According to HSE, Al1 Ga1 N1 P1 in R3m has a lowest Γ-point phonon frequency excluding acoustic modes (imaginary reported as negative) of 74.57 1/cm. At the HSE level, ordered Ta$_{2.5}$Nb$_{1.5}$Au in Amm2 shows a calculated bandgap of 0.00 eV. According to HSE, Br5 Cl1 N2 Y4 in Cm has a calculated bandgap of 3.02 eV. At the GGA-PBEsol level, L12 Cu$_{3}$Al shows an atomic volume of 12.0 Å³ per atom. According to GGA-PBEsol, Cd1 Pb1 S1 Se1 in P6$_{3}$mc (remark: without LO-TO splitting) has a highest Γ-point phonon frequency of 280 1/cm. At the GGA-PBEsol level, Mn3 Sc2 Sn1 in C2/m shows a density of electronic states g(E) within roughly 0.4 eV on either side of the Fermi level of 1.223 states/eV per atom, a spin polarisation of the electronic states near the Fermi level of -63.49 %, a Γ-point frequency of the computational cell's topmost phonon branch of 263.1 1/cm and a largest single-site spin moment (m$_{max}$) of 1.974 μ_B. According to WC, Si5 Sn1 in Imm2 (-3% uniaxial strain parallel to [001]) (remark: doubtful: the gap is so narrow that the bands may be crossed or inverted) has a calculated bandgap of 0.05 eV. At the HSE level, O1 Ta6 in C2/m ((001)-plane biaxial strain: -1.2%) shows an atomic volume of 16.0 Å³ per atom. According to HSE, Ga1 Li1 Mo1 Os1 in F$\bar{4}$3m has a ν$_{VRH}$ of 0.310, a polycrystalline P-wave velocity of 5.515 km s⁻¹, a v$_{t}$ (polycrystal) of 2.896 km s⁻¹ and a Θ$_{D}$ (elastic) of 404.2 K. At the r²SCAN level, Cu2 O5 Sc2 Sr3 Te2 in I4/mmm shows a reciprocal of the direction-averaged inverse hole effective mass of 0.643 mₑ. At the GGA-PBEsol level, Pb5 S1 Se2 Te2 in R3m shows a bulk modulus B$_{0}$ of 51 GPa. At the HSEsol level, Al4 Cu1 In1 O8 in R3m shows an elastic stiffness coefficient c$_{33}$ of 412.0 GPa, an elastic stiffness coefficient c$_{44}$ of 80.40 GPa, a ν$_{VRH}$ of 0.297, a polycrystalline P-wave velocity of 8.016 km s⁻¹, a v$_{t}$ (polycrystal) of 4.310 km s⁻¹ and a Θ$_{D}$ (elastic) of 670.4 K. According to GGA-PBEsol, K2 Mg2 P1 Sb1 in P4mm (remark: doubtful) has a static ε$_{r}$ of 12.5. According to MACE-MPA-0 (machine-learned potential), N2 Ti1 W1 Zr1 in Cc has a formation enthalpy of -1.09 eV per atom. According to GGA-PBEsol, Sn1 Sr1 Te2 in R$\bar{3}$m has a reciprocal of the direction-averaged inverse hole effective mass of 0.310 mₑ, an isotropic shear modulus μ (Hill approximation) of 22.71 GPa, an E$_{Hill}$ of 57.34 GPa, an elastic stiffness coefficient c$_{11}$ of 67.34 GPa and an elastic stiffness coefficient c$_{12}$ of 18.61 GPa. At the r2SCAN+D3(BJ) level, gallium tantalate (GaTaO$_{4}$) in F$\bar{4}$3m (remark: doubtful) shows a reciprocal of the direction-averaged inverse hole effective mass of 3.532 mₑ. According to r²SCAN, Bi1 F5 Sr1 in C2/c has an atomic volume of 14.4 Å³ per atom. According to GGA-PBEsol, Bi3 O2 Sb1 Se4 in Cm (remark: doubtful) has a one-third of the trace of the high-frequency dielectric tensor of 15.22 and a n$_{∞}$ (orientational average) of 3.902. At the PBE0 level, Ge1 Mg4 N8 Si3 in P1 shows a calculated E$_{g}$ (direct) of 6.242 eV. According to rVV10, Cl6 Mg1 V2 in C2/m (remark: not the ground state) has a lowest Γ-point phonon frequency excluding acoustic modes (imaginary reported as negative) of 78.39 1/cm. According to MACE-MPA-0+D3(BJ) (machine-learned potential), SnHgZn3S3Te2 in Cm has a formation enthalpy of -0.42 eV per atom. At the rMS-RPBEl level, Al1 Ru7 in Fm$\bar{3}$m (remark: doubtful) shows a density of electronic states g(E) within roughly 0.2 eV on either side of the Fermi level of 1.134 states/eV per atom. At the PET-OMat-S (machine-learned potential) level, ordered NbAs$_{0.25}$P$_{0.75}$ in C2 ((001)-plane biaxial strain: +0.75%) shows an atomic volume of 16.8 Å³ per atom. At the r²SCAN level, scandium vanadate (ScVO$_{4}$) in P2/c (pressurized to 3 GPa) (remark: without LO-TO splitting) shows a highest Γ-point phonon frequency of 874 1/cm. In the lab, ScVO4 (I41/a) at ambient pressure shows a highest zone-centre phonon of 826.1 cm⁻¹ (powder, Raman).